Computed values

Within DFT-PBE, B2 CoAl [Pm-3m, cubic] is found to have a bulk modulus of 179 GPa. In experiments on it, the bulk modulus is 162 GPa.

Within DFT-PBE, the titanium molybdenum nitride TiMoN$_{2}$ [P6$_{3}$/mmc, hexagonal] (remark: doubtful: it includes the strain energy of another functional's geometry) is found to have a formation energy of -1.0 eV/atom.

LaH$_{2}$Cl [P6/mmm, hexagonal] was studied in DFT-r2SCAN, where its theoretical band gap equals 2.1 eV.

HfGe$_{3}$O$_{8}$ [Amm2, orthorhombic] was studied in DFT-PBEsol, where its theoretical smallest direct gap equals 1.859 eV.

Within LAK, the tantalum silicide TaSi [Pnma, orthorhombic] (remark: doubtful: it includes the strain energy of another functional's geometry) is found to have a formation energy of -0.4 eV/atom.

Within DFT-PBE, LiMgF3 [Pm-3m] is found to have a volume of 10 Å³/atom.

Within DFT-PBEsol, RuCoIr2Si8 [P4mm] is found to have a volume of 14 Å³/atom.

Within DFT-PBE, the molybdenum vanadium carbide MoVC$_{2}$ [Pmma, orthorhombic] is found to have a formation energy of -0.1 eV/atom.

An atomically thin sheet of HfW$_{2}$S$_{3}$Se$_{3}$ (+1% biaxial strain in its plane) was studied in DFT-PBEsol, where its mean distance to the nearest neighbour equals 2.463 Å, its height between the outermost atoms equals 3.478 Å, its shortest distance from W to its first shell of neighbours equals 2.362 Å and its longest distance from W to its first shell of neighbours equals 2.587 Å.

Within PBE+D3(BJ), the hafnium zirconium sulfide Hf$_{2}$ZrS$_{6}$ [P-3m1, trigonal] (-1.5% biaxial strain in the (0001) plane) is found to have an energy relative to the unstrained cell of 5.474 meV/atom and a mean in-plane stress, positive in tension of -2.668 GPa.

Within GW (G₀W₀@PBEsol), zinc-blende GeC [F-43m] is found to have a theoretical smallest direct gap of 4.357 eV.

Within WC, intermetallic HfCo$_{2}$ [Fd-3m, cubic] is found to have a density of states within about 0.2 eV of the Fermi level of 1.330 states/eV per atom and a largest spin moment on one atom of 0.000 μB.

YAl3In2N6 [P3m1] (on the lattice of YAl3Ga2N6) was studied in DFT-r2SCAN, where its theoretical band gap equals 1.4 eV.

Within rev-vdW-DF2, Zn4SSe3 [Pmm2] (remark: doubtful: the average over energy may be far from the value at the Fermi level itself, and can even change the other way) is found to have a density of states within about 0.2 eV of the Fermi level of 0.172 states/eV per atom.

Pb2TeS [Ima2] was studied in DFT-PBE (remark: doubtful), where its density of states within about 0.2 eV of the Fermi level equals 0.144 states/eV per atom.

GeCSi$_{6}$ [Pm, monoclinic] (-1.5% biaxial strain in the (001) plane) was studied in DFT-PBE, where its longest distance from Ge to its first shell of neighbours equals 2.078 Å and its strain normal to the (001) plane equals 0.860 %.